DFT results

Cs₂Fe₃ZrF₁₂ in C2/m by DFT-r2SCAN => total magnetic moment per atom 0.22 μB per atom
TaCo₂ in Fd-3m, under biaxial strain of -0.75% in the (001) plane by DFT-PBEsol => total magnetic moment per atom 0.18 μB per atom
La2NiZrO6 in R-3, on the lattice of La2NiTiO6 by r2SCAN+rVV10 => total magnetic moment per atom 0.20 μB per atom
CoFePtNi in P4mm by DFT-PBEsol => total magnetic moment per atom 1.41 μB per atom; vs observed: Fe0.25Co0.25Ni0.25Pt0.25 (alloy, Fm-3m): saturation moment per atom = 1.456 μB (50 K, isothermal magnetization curve)